Simulation summary

With GAM, we obtain for Mg6NPBi2 (Fm-3m) a cell volume per atom of 20.7 Å3/atom.

Calculations on MgZnGe2As4 (I-4) with DFT-r2SCAN yield a cell volume per atom of 23.6 Å3/atom.

Measurements on ZnTa2O6 (Pbcn) find a volume of 11.32 Å³/atom (diffraction). With DFT-PBEsol, we obtain for zinc tantalate (ZnTa2O6) (Imm2, No. 44) a cell volume per atom of 12.0 Å3/atom.

With DFT-PBEsol, we obtain for C3 Mo1 W2 (Cm, No. 8) a cell volume per atom of 10.2 Å3/atom.

With PET-MAD-S 1.6 (machine-learned potential), we obtain for Ag2 Zn1 Zr2 (I4/mmm, No. 139) a cell volume per atom of 18.9 Å3/atom.

With PET-MAD-S 1.6 (machine-learned potential), we obtain for As1 Ga1 In5 P1 Sb4 (Cm, No. 8) (+1% uniaxial strain along [100]) a cell volume per atom of 31.2 Å3/atom.

Calculations on F1 Te1 Y1 (C2/m, No. 12) with DFT-PBEsol yield a cell volume per atom of 23.6 Å3/atom.

With DFT-PBEsol, we obtain for Co1 Cu2 In1 (P4/mmm, No. 123) a cell volume per atom of 13.0 Å3/atom.

With DFT-HSE06, we obtain for Ba1 O6 Pd1 Sr1 Zr1 (F-43m, No. 216) a cell volume per atom of 13.2 Å3/atom.

Experiment gives CaAgP (P-62m) a volume of 19.93 Å³/atom (diffraction). Calculations on CaAgP (P63/mmc) with revTPSS yield a cell volume per atom of 20.6 Å3/atom.

Calculations on C1 Pb1 Y3 (Pm-3m, No. 221) with DFT-PBEsol yield a cell volume per atom of 22.9 Å3/atom.

With DFT-PBEsol, we obtain for Cd1 Se2 Te3 Zn4 (R3m, No. 160) a cell volume per atom of 26.8 Å3/atom.

When Ag1 Al1 (R-3m) is measured, the volume is 17.18 Å³/atom (diffraction). With DFT-HSE06, we obtain for Ag1 Al1 (Cmme, No. 67) a cell volume per atom of 16.8 Å3/atom.

Calculations on Nb1 O4 W1 (P-421m, No. 113) with DFT-r2SCAN yield a cell volume per atom of 11.5 Å3/atom.

As measured, ZnS (F-43m) has a volume of 19.84 Å³/atom (diffraction). With r2SCAN+D3(BJ)-ATM, we obtain for zinc blende ZnS (F-43m, No. 216) a cell volume per atom of 19.3 Å3/atom.

Calculations on cubic cadmium peroxide with DFT-r2SCAN yield a cell volume per atom of 12.5 Å3/atom.

Calculations on Al5 Ir4 Ta1 (P4/mmm, No. 123) with DFT-r2SCAN yield a cell volume per atom of 14.0 Å3/atom.

With TM, we obtain for Ag3 Cu1 Ti2 (P-6m2, No. 187) (+0.75% biaxial strain in the (11-20) plane) a cell volume per atom of 15.9 Å3/atom.

Calculations on Al1 Cs1 Te2 (C2/c, No. 15) with DFT-HSE06 yield a cell volume per atom of 42.9 Å3/atom.

With PET-OMAD-S (machine-learned potential), we obtain for Ag1 Ba2 I1 O2 (R-3m, No. 166) a cell volume per atom of 28.0 Å3/atom.

With DFT-PBEsol, we obtain for chalcopyrite zinc silicon nitride a cell volume per atom of 10.2 Å3/atom.

Experiment gives BaZnSi (P63/mmc) a volume of 26.90 Å³/atom (diffraction). With DFT-HSE06, we obtain for BaZnSi (P-6m2) a cell volume per atom of 27.0 Å3/atom.

With DFT-HSE06, we obtain for Nb3 Ta2 Ti1 (P4/mmm, No. 123) (-1.5% uniaxial strain along [110]) a cell volume per atom of 17.7 Å3/atom.

With r2SCAN+SOC, we obtain for Au2 Cu1 Zn2 Zr1 (C2/m, No. 12) a cell volume per atom of 16.3 Å3/atom.

Calculations on Al1 In1 Sb2 (Pmm2, No. 25) with optB88-vdW yield a cell volume per atom of 33.0 Å3/atom.

Calculations on CdY4Se7 (Cm) with DFT-PBEsol yield a cell volume per atom of 24.7 Å3/atom.

With WC, we obtain for Ce1 Mg1 Sn1 (I4/mmm, No. 139) a cell volume per atom of 26.4 Å3/atom.

Calculations on ZrVAg (P4/nmm) with MS2 yield a cell volume per atom of 17.5 Å3/atom.

With r2SCAN+rVV10, we obtain for Cu2 Ni2 Pd1 Sc1 (Imm2, No. 44) a cell volume per atom of 12.8 Å3/atom.

Experiment gives PbSnO3 (Fd-3m) a volume of 15.39 Å³/atom (diffraction). Calculations on lead metastannate (PbSnO3) (C2/m, No. 12) with DFT-PBEsol yield a cell volume per atom of 15.0 Å3/atom.

With r2SCAN+D3(BJ)-ATM, we obtain for Al1 Cu2 Ga1 S4 (I-42m, No. 121) a cell volume per atom of 18.2 Å3/atom.

With r2SCAN+D3(BJ), we obtain for As4 Br4 S1 Se3 (Cm, No. 8) a cell volume per atom of 26.4 Å3/atom.